Within SOGGA11, CaSiSeO6 in P312 (on the lattice of CaGeSeO6) is found to have an orientationally averaged electronic relative permittivity ε$_r$,∞ of 3.317, a long-wavelength refractive index n$_∞$ averaged over polarisation directions of 1.821 and a birefringence (n$_e$ − n$_o$) of -0.229.
Within PBEsol, Al$_2$CuNi in P-6m2, No. 187 is found to have a lowest optical phonon frequency at Γ (imaginary shown as negative) of 116.4 cm⁻¹, an e-ph resistivity at 300 K (I ∥ ab) of 11.43 micro-ohm cm, a phonon-limited resistivity along the c axis at 300 K of 5.290 micro-ohm cm, an e-ph coupling constant of 0.269 and a mean free path of electrons at 300 K of 14.52 nm.
Within r2SCAN, Ca3Ga3Si2TaO14 in P321 is found to have a static relative permittivity of 23.8. When it is measured, the static permittivity is 18.2 (langasite structure, ordered, single crystal, along a, 298 K, component 11).
hcp rhenium was studied in HSE06, where its computed bandgap energy equals 0.00 eV. Measurements on it find a band gap of 0 eV (a metal, no gap).